DFT results

[SevenNet-l3i5 (machine-learned potential)] rock-salt LaS (space group Fm-3m): atomic volume = 25.4 A^3/atom [experimental value: volume 24.24 Å³/atom (diffraction)]
[DFT (r2SCAN)] CaCu₅ (space group P6/mmm): density of states at the Fermi energy = 0.392 states/eV per atom
[DFT (PBE)] CoPt₂Si₆ (space group P-3m1): ΔHf = -0.40 eV atom⁻¹
[DFT (PBE)] SnZrO₃ (space group Pm-3m), in the unit cell of PbZrO₃: bulk modulus K = 149 GPa
[PET-OMAD-S (machine-learned potential)] argutite (GeO₂), biaxial ε∥ = -1.5%, (001) plane: atomic volume = 9.2 A^3/atom [experimental value: unstrained GeO2 (P42/mnm): volume 9.23 Å³/atom (diffraction)]
[DFT (PBE)] WMoS4, sheet, -1% uniaxial strain in its plane, at right angles to a shortest lattice vector: ionization potential = 5.81 eV
[PBE+D3(BJ)] ordered MoSe₁.₅Te₀.₅ (space group Pmm2), biaxial ε∥ = -1.5%, (010) plane: hole effective mass (harmonic mean over directions) = 0.670 m0, energy relative to the unstrained structure = 6.263 meV per atom, ⟨σ∥⟩ (tension positive) = -3.160 GPa
[DFT (r2SCAN)] cubic LaAlO₃, +1.6% strain along [111], no Poisson relaxation: computed Eg^dir = 4.072 eV [experimental value: unstrained LaAlO3 (perovskite, R-3c): band gap 5.6 eV]
[PBEsol+U] ordered Hf₀.₅Ti₀.₅O₂ (space group P2₁/c): atomic volume = 11.4 A^3/atom
[DFT (PBEsol)] ordered Sn₀.₅Si₀.₅C (space group P6₃mc) (remark: without LO-TO splitting): maximum zone-center phonon frequency (no LO-TO splitting) = 877 cm⁻¹
[rev-vdW-DF2] W₂Sn₂S₅Te₃ (space group P3m1): density of states within about 0.4 eV of the Fermi energy = 0.268 states/eV per atom
[DFT-LDA] rock-salt GeSe (space group Fm-3m): atomic volume = 20.9 A^3/atom [experimental value: GeSe (Pnma): volume 22.57 Å³/atom (diffraction)]